Computed values

At the r2SCAN meta-GGA level, Mg13Al2O16 (C2/m) shows a volume of 9 Å³/atom.
According to HSE06 hybrid DFT, LiZn2AlO4 (Pmn21) has a volume of 11 Å³/atom.
According to r2SCAN meta-GGA, Co$_2$FeTl (Cmcm, No. 63) has a volume of 14 Å³/atom.
At the r2SCAN meta-GGA level, Li$_5$Ba$_6$Cu$_5$MgGe$_4$Si$_2$S$_{24}$ (P1, No. 1) shows a volume of 23 Å³/atom.
At the r2SCAN meta-GGA level, hcp Al shows a volume of 16 Å³/atom. Measurements on Al (Fm-3m) find a volume of 16.60 Å³/atom (diffraction).
According to r2SCAN+U, Ni2Mn5O12 (P2/m) has a volume of 11 Å³/atom.
At the r2SCAN+rVV10 level, CuSc$_2$InS$_4$ (P2/m, No. 10) shows a volume of 20 Å³/atom.
At the r2SCAN meta-GGA level, YAgF4 (Pnma) shows a volume of 13 Å³/atom.
At the DFT (PBEsol) level, HfB2O5 (P21/c) shows a volume of 8 Å³/atom.
According to r2SCAN meta-GGA, Ni$_3$RhPt$_2$ (P2/m, No. 10) has a volume of 13 Å³/atom.
At the r2SCANh level, Y$_4$Ta$_{12}$O$_{35}$S (Pm, No. 6) shows a volume of 12 Å³/atom.
According to r2SCAN meta-GGA, SrZr4N6 (Cmcm) has a volume of 13 Å³/atom.
According to DFT (PBEsol), Sn$_5$Sb$_6$ (R$\bar{3}$m, No. 166) has a volume of 29 Å³/atom.
At the HSE06 hybrid DFT level, LiBaAl$_3$N$_4$ (P$\bar{1}$, No. 2) shows a volume of 12 Å³/atom.
At the r2SCAN meta-GGA level, CsBa2Au5 (Cmcm) shows a volume of 31 Å³/atom.
At the r2SCAN+rVV10 level, Cs$_2$MgTe$_2$ (P$\bar{4}$m2, No. 115) shows a volume of 41 Å³/atom.
According to r2SCAN meta-GGA, La$_3$Hf$_4$N$_8$ (R$\bar{3}$m, No. 166) has a volume of 15 Å³/atom.
At the r2SCAN meta-GGA level, LaCo$_2$As$_2$ (I4/mmm, No. 139) shows a volume of 17 Å³/atom. As measured, it has a volume of 17.21 Å³/atom (298 K, diffraction).
According to HSEsol, AgMg$_{26}$Se$_{26}$At (F$\bar{4}$3m, No. 216) has a volume of 26 Å³/atom.
According to r2SCAN+rVV10, BiIn$_2$O$_3$F$_3$ (P2$_1$/c, No. 14) has a volume of 13 Å³/atom.
According to r2SCAN+rVV10, NaBa$_2$La$_4$Zn$_{14}$Al$_6$ (I4/mmm, No. 139) has a volume of 22 Å³/atom.
At the r2SCAN meta-GGA level, Gd$_3$Be$_4$ScAl$_4$O$_{16}$ (Pm, No. 6) shows a volume of 10 Å³/atom.
According to HSE06 hybrid DFT, CuIn$_2$PS$_2$ (I$\bar{4}$m2, No. 119) has a volume of 23 Å³/atom.
According to r2SCAN meta-GGA, alpha-Cs$_2$MoO$_4$ (Pnma, No. 62) has a volume of 23 Å³/atom. In the lab, Cs2MoO4 (Pnma) shows a volume of 23.15 Å³/atom (diffraction).